HSE predicts that Ba₂AlTaO₆ [Fm-3m, cubic] has a calculated band gap of 5.21 eV.

HSE06@PBE predicts that InB₃N₃P [Pmm2, orthorhombic] has a calculated smallest valence-to-conduction band gap at the same k-point of 1.506 eV.

GGA-PBEsol gives CoPdSi₂ [P2₁, monoclinic] (-4.5% biaxial strain in the (001) plane) an electronic DOS in a window of about ±0.2 eV centered on the Fermi energy of 0.392 states/eV per atom, an energy relative to the unstrained structure of 31.68 meV/atom and a mean in-plane stress σ∥ (positive = tensile) of -7.882 GPa.

GGA-PBEsol predicts that ordered Hf₀.₅Zr₀.₅O₂ [P-4m2, tetragonal] (+3% biaxial strain in the (001) plane) has a softest optical mode frequency at q = 0 (negative if unstable) of -54.56 cm⁻¹ and an ε∞ (isotropic average) of 5.417.

In the lab, Na2Si2O5 (I41/a) shows a volume of 14.04 Å³/atom (diffraction). GGA-PBEsol predicts that high-temperature gamma-Na₂Si₂O₅ has a cell volume per atom of 14.8 Å³/atom.

WC predicts that AuO₂ [Fd-3m, cubic] (remark: doubtful) has an electronic DOS in a window of about ±0.4 eV centered on the Fermi energy of 0.911 states/eV per atom.

r²SCAN gives SnSi₁₁ [P-4m2, tetragonal] (+1% biaxial strain in the (001) plane) a softest optical mode frequency at q = 0 (negative if unstable) of 71.99 cm⁻¹.

r²SCAN predicts that K2PtH4 [I4/mmm] has a calculated band gap of 2.98 eV.